hexagonal lithium arsenide Li3As (P63/mmc) by HSE -> calculated VBM–CBM gap 1.18 eV
CdCr2Se4 spinel by r²SCAN -> shear elastic modulus 28.1 GPa, Young's modulus 74.6 GPa, Poisson's ratio (μ) 0.33, ρ 5.60 g/cm^3, bulk modulus (K) 73.1 GPa, AU 0.65; vs observed: density = 5.675 g/cm³ (spinel, 298 K), bulk modulus = 81 GPa (powder, 300 K, synchrotron XRD in helium)
trigonal intermetallic Ta3V2W4 (P-3m1) by r²SCAN (remark: metallic, and in good metals electrons carry most of the heat) -> Pugh ratio (K/G) 4.17, longitudinal acoustic velocity 4.47 km/s, transverse elastic wave velocity vt 1.90 km/s, Debye-averaged speed of sound 2.15 km/s, TD 255 K, κL,min 0.73 W/(m·K)
hexagonal intermetallic EuIn2 (P63/mmc) by r²SCAN -> avg. Im ε_inter for λ from 800 to 2500 nm 19